First-principles data

With HSE06, we obtain for InGa3Sb4 (R3m) a volume of 30 Å³ per atom. Calculations on Ga2Al2P3Sb (R3m) (sheared by +2.25% between the [0001] and [1-100] axes) with LDA yield an energy relative to the unstrained cell of 1.332 meV/atom and a shear stress of 0.879 GPa. Calculations on RbBrF (I4/mmm) with PBEsol yield a volume of 26 Å³ per atom. Calculations on In3GaTeS3 (Pm) (+1.5% biaxial (001) strain at constant perpendicular cell length) with PBEsol (remark: doubtful) yield a mean electronic relative permittivity of 12.34 and a long-wavelength refractive index (mean over directions) of 3.513. Calculations on Sc3Si (Pm-3m) with SevenNet-0 (machine-learned potential) yield an energy of formation of -0.4 eV per atom. Calculations on YTaSbO (P4/nmm) with PBEsol yield a calculated band gap of 0.0 eV. With PBEsol, we obtain for HfGe2SiO8 (I-4m2) a static permittivity of 23. Calculations on SrCa2LaNi (P4/mmm) (-2.25% biaxial strain in the (100) plane) with PBEsol yield a lowest optical phonon at the zone centre (negative if imaginary) of 50.96 cm⁻¹. With PET-MAD-S 1.6 (machine-learned potential), we obtain for MgNaN (Ama2) (remark: without LO-TO splitting) a top optical phonon of 634 cm⁻¹. With SevenNet-0 (machine-learned potential), we obtain for Ti4Zn3 (P6/mmm) (remark: without LO-TO splitting) a top optical phonon of 299 cm⁻¹. Calculations on MgLaCu2 (Fm-3m) (+2.4% biaxial strain in the (111) plane) with r2SCAN+SOC (remark: doubtful) yield an energy relative to the unstrained cell of 2.121 meV/atom. Calculations on Fe6SiGe2 (P-62m) with r2SCAN yield a lowest optical phonon at the zone centre (negative if imaginary) of 72.70 cm⁻¹. Calculations on InAl3P2Sb2 (Cmm2) with PBEsol (remark: without LO-TO splitting) yield a top optical phonon of 376 cm⁻¹. With PBEsol, we obtain for Li2AgSn (F-43m) a volume of 17 Å³ per atom. As measured, it has a volume of 17.58 Å³/atom (diffraction). With PBEsol, we obtain for RbYS2 (R-3m) (remark: without LO-TO splitting) a top optical phonon of 269 cm⁻¹. With PBEsol, we obtain for NaYSeTe (I212121) a volume of 31 Å³ per atom.